r2SCANh gives the potassium copper selenide KCuSe in P63/mmc an average volume per atom of 24.1 Å^3/atom. As measured, KCuSe (P63/mmc) has a volume of 24.06 Å³/atom (diffraction). HSE gives Ba7CuRu16O48 in Cm a theoretical band gap of 0.87 eV. r²SCAN gives the palladium indium antimonide PdInSb in F-43m a formation energy per atom of -0.40 eV atom⁻¹. r²SCAN predicts that the Ir-Ga compound Ir2Ga5 in C2/c has an average volume per atom of 16.2 Å^3/atom. the study of a defect (r2SCAN+rVV10, against HSE06's band edges) predicts that Se_i in InAsSe3 in Cmc21 has a mid-gap defect formation energy in the most favourable chemical-potential limit of 1.26 eV and an interstitial formation energy at mid-gap (elemental reference) of 1.26 eV. r²SCAN predicts that a neutral O vacancy in La2Bi2Ti3O12 in Pc has a vacancy-induced change in total magnetic moment of 0.00 μB. r2SCAN+rVV10 predicts that the Y-Ni-In compound Y2Ni2In in Cmmm has a formation energy per atom of -0.53 eV atom⁻¹. HSE predicts that BiScO4 in P2/c has a theoretical smallest valence-to-conduction band separation at the same k-point of 2.59 eV and a bandgap calculated with spin–orbit coupling (SOC) of 2.61 eV. r²SCAN gives the hafnium nitride Hf16N in P-3m1 (no spin) a formation energy per atom of -0.25 eV atom⁻¹. r2SCAN+rVV10 predicts that Ag2TeF6 in P42/mnm has an average volume per atom of 16.8 Å^3/atom. r²SCAN predicts that the indium aluminum phosphide In2AlP3 in I-4m2 has a shear modulus μ of 39 GPa and an elastic modulus (E) of 100 GPa. r²SCAN predicts that the palladium silicide Pd9Si2 in Pnma has a formation energy per atom of -0.45 eV atom⁻¹. r2SCAN+U gives Mo8Sc7ZnBa16O48 in Fmmm a density of 6.22 g cm⁻³. r²SCAN gives V in Pm-3n (no spin) a formation energy per atom of 0.04 eV atom⁻¹. HSE predicts that La3Si2O in P-1 has a theoretical band gap of 0.00 eV. DD-r2SCANH with spin-orbit coupling gives CuSr2O2Cl in R-3m a smallest vertical gap relative to the band gap E_g, both from DD-r2SCANH of 0.07 eV. the study of a defect in DD-RSH-CAM (with r2SCAN's lattice and size correction) gives Zn_i in palladium silicide PdSi64 in P-43m a donor level below the CBM (DD-RSH-CAM) of 0.39 eV and a depth of the deepest CTL from the closest band edge (DD-RSH-CAM functional) of 0.51 eV. r2SCAN+rVV10 predicts that the (110) face of copper tantalum oxide CuTaO3 in C2/m has a depth of the valence band maximum below the vacuum level in semilocal DFT of 6.01 eV and a semilocal EA of 4.20 eV. HSE predicts that perovskite SnCaO3 has a magnetization M of 0.00 μB/atom. r2SCAN+rVV10 gives the rhodium palladium boride RhPdB in P21/m a formation energy per atom of -0.33 eV atom⁻¹. r²SCAN gives Nb6Ni16Si7 in Fm-3m an average volume per atom of 12.0 Å^3/atom. RPBE predicts that the (100) face of Bi2SeS2 in Pnma has an E_ad of H using RPBE of 1.01 eV. r²SCAN gives the (210) face of Nb-Tc compound Nb3Tc in P4/mmm a surface energy per unit area of 2.88 J m⁻². an optimally tuned hybrid predicts that hexagonal diamond Si has a theoretical band gap of 0.97 eV. Experiment gives it an optical gap of 1.2 eV (4H, single crystal). r²SCAN gives the actinium palladium silicide AcPdSi in P63/mmc a formation energy per atom of -0.93 eV atom⁻¹. r²SCAN gives the strontium cerium oxide Sr2CeO4 in Pbam a magnetization M of 0.00 μB/atom. r²SCAN predicts that a neutral Co vacancy in Fe3Co4Al in P4/mmm has a vacancy-induced change in total magnetic moment of -2.81 μB. r²SCAN gives B_i in Fe-Co-Sn compound Fe2CoSn3 in Cmmm a B binding energy (one added atom) of -2.01 eV, a volume change on inserting one B atom of -3.1 Å^3 and a net cell magnetic moment change ΔM for one added B atom of -1.6 μB. r²SCAN gives the (001) face of zirconium oxide Zr2O in Pbcn a surface energy per unit area of 1.83 J m⁻². r2SCAN+rVV10 gives the potassium barium tantalum oxide K2BaTa2O7 in I4/mmm a shear modulus μ of 60 GPa and an elastic modulus (E) of 154 GPa. r²SCAN predicts that the niobium silicide Nb2Si in Pnma has a bulk elastic modulus of 197 GPa. PBE0 predicts that the bismuth vanadium oxide Bi24V2O41 in P222 has a magnetization M of 0.00 μB/atom.